Calculated properties

low-temperature GeS2 [Fdd2] | G0W0 from r²SCAN | calculated band gap by G0W0: 4.15 eV [experiment: GeS2 (phase not stated): band gap = 3.4 eV]
MoSeS [P-3m1] | G0W0 from r²SCAN | calculated band gap by G0W0: 1.24 eV [experiment: MoSeS (P3m1): optical gap = 1.78 eV (film, 1 layer, 0 K, photoluminescence of the neutral exciton)]
La2ZnO4 [Pnma] | G0W0 from r²SCAN | calculated band gap by G0W0: 4.79 eV
SmNbO4 [C2/c] | G0W0 from r²SCAN (remark: 4f levels left out) | calculated band gap by G0W0: 5.74 eV [experiment: band gap = 4.95 eV (monoclinic fergusonite, powder, UV-vis diffuse reflectance)]
Ti3SnO8 [P2] | G0W0 from r²SCAN | calculated band gap by G0W0: 4.19 eV
HgBe2Se3 [Fdd2] | G0W0 from r²SCAN | calculated band gap by G0W0: 2.88 eV
BaSr2Br6 [P-31m] | G0W0 from r²SCAN | calculated band gap by G0W0: 7.27 eV
YInN2 [Pmma] | G0W0 from r²SCAN | calculated band gap by G0W0: 1.34 eV
CdAl4P4Se [Cm] | G0W0 from r²SCAN | calculated band gap by G0W0: 2.88 eV
berlinite-type GaPO4 | G0W0 from r²SCAN | calculated band gap by G0W0: 8.32 eV [experiment: band gap = 7.1 eV]
GaAsSe3 [Cmc21] | G0W0 from r²SCAN | calculated band gap by G0W0: 0.85 eV
Ba2HoSbO6 [Fm-3m] | G0W0 from r²SCAN (remark: 4f levels left out) | calculated band gap by G0W0: 6.39 eV